When unstrained Ti3C2Si (P63/mmc) is measured, the volume is 12.06 Å³/atom (diffraction). Within HSE06, Ti3C2Si in P6_3/mmc (+2% biaxial strain in the (10-10) plane) is found to have a volume of 12.2 Å3/atom.

Al3InP4 in Amm2 was studied in PBEsol, where its volume equals 21.6 Å3/atom.